Calculated properties

[DFT (r2SCAN)] monoclinic AlScO3 (space group C2/m, No. 12): electronic permittivity = 3.51, lowest optical vibration at Γ = 116 cm⁻¹, highest vibration at Γ, with the longitudinal shift = 915 cm⁻¹, mean frequency of the polar vibrations = 345 cm⁻¹
[DFT (r2SCAN)] RbCo2As2 (space group I4/mmm): formation energy = -0.4 eV/atom
[hybrid DFT (HSE06)] monoclinic BiLi5O5 (space group C2/m, No. 12): magnetic moment = 0.0 μB/atom
[r2SCAN+rVV10] orthorhombic ordered Sr0.5Ca0.5TiO3 (space group Ama2, No. 40), no spin: shear modulus = 93.2 GPa, Young's modulus = 235 GPa
[DFT (r2SCAN)] monoclinic MoTl2O2F4 (space group Cm, No. 8): density = 6.78 g/cm³, energy above competing phases = -31 meV/atom, cohesive energy = 4.38 eV/atom
[DFT (r2SCAN)] orthorhombic Ca2Si: volume = 28 Å³/atom
[a constant relaxation time in r2SCAN with spin-orbit coupling] trigonal ScSeCl (space group P3m1, No. 156), temperature: 600, doping: 21: Seebeck coefficient with 10²¹ electrons per cm³ at 600 K from the bands alone = -199 μV/K, Seebeck coefficient with 10²¹ holes per cm³ at 600 K from the bands alone = 132 μV/K
[DFT-PBEsol] tetragonal ZrCaF6 (space group P42/m, No. 84) (remark: without LO-TO splitting): highest zone-center phonon = 589 cm-1 [experiment: ZrCaF6 (Fm-3m): highest zone-centre phonon 637 cm⁻¹ (powder, 295 K, micro-Raman)]